Q: What does PBEsol give for Pt3Ni3Mg2 in Pmmm (on the lattice of Pt3Ni3Zn2)?
A: The density of states N(E) averaged over approximately E_F ± 0.2 eV is 0.972 states/eV per atom, the spin polarisation near the Fermi level is -12.55 %, the isotropic shear modulus μ (Hill approximation) is 89.26 GPa, the isotropic Young's modulus in the Voigt–Reuss–Hill (VRH) scheme is 235.5 GPa, the largest local magnetic moment (spin contribution) is 0.488 μ_B and the isotropic Poisson ratio (VRH) is 0.319.

Q: What does PBEsol give for CaPdBN in P4/nmm (+2% (110) biaxial strain) (remark: doubtful)?
A: The strain-induced change in total energy is 9.533 meV atom⁻¹.

Q: What does HSE06 give for Co3AgPd2Sb6 in R-3 (remark: doubtful: it includes the strain energy of another functional's geometry)?
A: The ΔH_f is -0.1 eV atom⁻¹.

Q: What does PBEsol give for Co3PdMn2 in Amm2 (remark: doubtful)?
A: The density of states N(E) averaged over approximately E_F ± 0.2 eV is 1.247 states/eV per atom, the spin polarisation near the Fermi level is -17.06 % and the largest local magnetic moment (spin contribution) is 1.757 μ_B.

Task: estimate the PET-OMat-S (machine-learned potential) result for bcc Ta.
Answer: average volume per atom 18 Å^3/atom
Measurements on it find a volume of 18.06 Å³/atom (diffraction).

Task: estimate the HISS result for C5H5BrClN in Pca21.
Answer: calculated bandgap 4.6 eV

Task: estimate the B1WC result for Rb2NaP in P63/mmc.
Answer: calculated bandgap 1.1 eV

Q: What does PBEsol give for Cs2MgSnTe4 in I-42m?
A: The calculated bandgap is 1.0 eV.